First-principles data

With PBE+U, we obtain for NiBa₂B₂O₆ (space group C2/m) a lattice constant a of 9.421 Å, a lattice constant b of 5.304 Å, a lattice constant c of 6.352 Å and a β of the conventional cell of 117.8 °. Calculations on RbAg4In6 (space group P-6m2) (at 4 GPa) with PBEsol yield a density of states within about 0.4 eV of the Fermi level of 0.305 states/eV per atom. Calculations on CsCl-type ruthenium monosilicide (space group Pm3̄m) with PBE yield a bulk modulus of 254 GPa. Calculations on the tungsten molybdenum oxide WMoO₆ (space group Pm) with rev-vdW-DF2 yield a shortest distance from Mo to its first shell of neighbours of 1.678 Å and a longest distance from Mo to its first shell of neighbours of 2.102 Å. With PBE, we obtain for B1 aluminium nitride a computed smallest direct gap of 5.568 eV. As measured, AlN (F-43m) has a smallest direct gap of 5.93 eV (film, spectroscopic ellipsometry). Calculations on InSe (indium(II) selenide) (space group F4̄3m) with LDA yield a density of states within about 0.2 eV of the Fermi level of 0.593 states/eV per atom and a mean Fermi velocity of 4.818 10⁵ m/s. With r²SCAN, we obtain for Pd₃Ag₃Sn₂ intermetallic (space group Pmm2) (-1.6% isotropic strain within the (100) plane) a lattice constant a of 4.781 Å, a lattice constant b of 5.765 Å, a lattice constant c of 4.934 Å, a density of 10.75 g/cm³, a mean distance to the nearest neighbour of 2.801 Å and a shortest distance from Ag to its first shell of neighbours of 2.774 Å. Calculations on FeSi-type cobalt monosilicide (-1% isotropic strain within the (001) plane) with PET-MAD-S 1.6 (machine-learned potential) (remark: without LO-TO splitting) yield a highest zone-center phonon frequency of 451 cm⁻¹. When unstrained CoSi (P213) is measured, the highest zone-centre phonon is 420 cm⁻¹ (single crystal, infrared reflectivity).